Computed values

## As3P [P-3m1]
DFT (r2SCAN) results
remark: doubtful: it includes the strain energy of another functional's geometry
heat of formation: 0.0 eV/atom

## KAgAlF6 [C2]
hybrid DFT (HSE06) results
heat of formation: -2.6 eV/atom

## CaFeOS [Cmc2_1]
DFT (PBEsol) results
heat of formation: -1.7 eV/atom

## C2I4S2 [P2_1/c]
HSE06+D3(BJ) results
heat of formation: 0.2 eV/atom

## MgGa2Te4 [I-4]
DFT (r2SCAN) results
heat of formation: -0.6 eV/atom

## BaIrNiAs2 [I-4m2]
hybrid DFT (HSE06) results
heat of formation: -0.7 eV/atom

## Cu2InGaTe2Se2 [Fmm2]
SevenNet-l3i5 (machine-learned potential) results
heat of formation: -0.4 eV/atom

## NaScS2 [R3m]
DFT (PBEsol) results
heat of formation: -1.8 eV/atom

## Rh2IrAl3 [P4/mmm]
optB88-vdW results
heat of formation: -1.0 eV/atom

## Y5Ge [C2/m]
DFT (PBEsol) results
heat of formation: -0.2 eV/atom

## CaCu2Au3 [P6/mmm]
GAM results
heat of formation: -0.1 eV/atom

## Cd2Zn4S3Se3 [P3m1]
DFT (PBEsol) results
heat of formation: -0.7 eV/atom

## La2PtPd [Fm-3m]
hybrid DFT (HSE06) results
remark: doubtful: it includes the strain energy of another functional's geometry
heat of formation: -1.1 eV/atom

## Sc4N2O3 [C2/m]
DFT (r2SCAN) results
heat of formation: -2.9 eV/atom

## beta-copper aluminum oxide
PBEsol+D3(BJ) results
heat of formation: -2.0 eV/atom

## W2IrNi [Pmm2]
optB86b-vdW results
heat of formation: -0.1 eV/atom

## Rb2RuO2Cl4 [I4/mmm]
DFT (PBEsol) results
heat of formation: -1.3 eV/atom

## InSe [I4/mcm]
rSCAN results
remark: doubtful: it includes the strain energy of another functional's geometry
heat of formation: -0.6 eV/atom
experiment: InSe (R3m): formation enthalpy -118 kJ/mol (powder, 298 K, standard enthalpy from Barin's thermochemical tables)

## Au2C [P6_3/mmc]
MS-B86bl results
heat of formation: 1.4 eV/atom

## Zn5OSe4 [I-4m2]
MACE-MPA-0+D3(BJ) (machine-learned potential) results
heat of formation: -0.8 eV/atom

## cesium peroxide [Cmce]
DFT (LDA) results
remark: doubtful: it includes the strain energy of another functional's geometry
heat of formation: -1.4 eV/atom
experiment: Cs2O2 (Immm): formation enthalpy -120.5 kcal/mol

## Ti4PdAg [Cmmm]
DFT (r2SCAN) results
heat of formation: -0.2 eV/atom

## MgLiTe2 [Amm2]
hybrid DFT (HSE06) results
heat of formation: -0.7 eV/atom

## Ga2BNSb2 [Imm2]
DFT (r2SCAN) results
heat of formation: 0.1 eV/atom